DFT results

Au₃In₂Ag in C2/m, No. 12, at a pressure of 6 GPa by DFT (r2SCAN) (remark: doubtful: two programs disagree under PBEsol) → average volume per atom 18.4 Å³ per atom
ZrCrN₂ in P4/mmm, No. 123, biaxial ε∥ = +1.5%, (001) plane by DFT (LDA) → net spin moment 0.73 μB/atom
NbSbBr in P3m1, No. 156 by PBE+D3(BJ) → average volume per atom 23.0 Å³ per atom
NiSi2 in Fm-3m, -1% uniaxial strain along [110] by DFT-PBEsol (remark: without LO-TO splitting) → highest Γ-point phonon frequency 340 1/cm
Sc₄InN₅ in Immm, No. 71, biaxial ε∥ = -1.6%, (010) plane by DFT (LDA) → total energy per atom referenced to zero strain 8.681 meV per atom, mean in-plane stress (negative in compression) -8.016 GPa
ScNbC₂ in R3̄m, No. 166, biaxial ε∥ = +1%, (0001) plane by DFT-PBE → ε⊥ (normal to the (0001) plane) -0.580 %
K₂BaMgP₂O₈ in P3̄m1, No. 164, biaxial ε∥ = -1%, (0001) plane by DFT (r2SCAN) → total energy per atom referenced to zero strain 2.291 meV per atom, mean in-plane stress (negative in compression) -2.431 GPa
HgZnSeTe in P3m1, No. 156 by DFT (r2SCAN) (remark: without LO-TO splitting) → highest Γ-point phonon frequency 204 1/cm
Cr₂Fe₂C in P4/mmm, No. 123, uniaxial ε_[001] = +2%, ε⊥ = 0 by MACE-MPA-0 (machine-learned potential) → total energy per atom referenced to zero strain 4.988 meV per atom, uniaxial stress σ (positive in tension) 7.279 GPa
FeNi₅ in P3̄m1, No. 164 by DFT-PBE → average DOS within approximately ±0.2 eV of the Fermi level 1.377 states/eV per atom, spin polarization ratio near the Fermi energy -74.49 %, maximum local spin moment 2.548 Bohr magnetons
D019 Ti3Ga in P63/mmc, -0.75% uniaxial strain along [11-20] by r²SCAN+rVV10 → total energy per atom referenced to zero strain 0.347 meV per atom, uniaxial stress σ (positive in tension) -1.011 GPa
L10 MnGa in P4/mmm, +1% biaxial strain in the (001) plane by DFT-PBE → computed band-gap energy 0.00 eV
Sn₄SSe₃ in P4/mmm, No. 123, using the Pb₄SSe₃ cell parameters by PBE+SOC (remark: doubtful: the gap is so narrow that the bands may be crossed or inverted) → computed band-gap energy 0.13 eV [experimental value: unstrained Sn4SSe3 (alloy, Pnma): band gap 0.94 eV (300 K)]
Sn3GeSi2N8 in Pm by DFT-PBEsol → effective mass of electrons 0.23 m_e
Mg₂SnGeO₆ in R3, No. 146 by MACE-MPA-0 (machine-learned potential) → elastic constant C44 69.02 GPa, VRH Poisson's ratio 0.272, longitudinal sound speed in the polycrystalline material 7.093 km/s, polycrystalline transverse sound velocity 3.968 km/s, Debye temperature from elastic wave velocities 593.0 K
Ge2V2Te5 in P3m1 by rVV10 → average volume per atom 27.6 Å³ per atom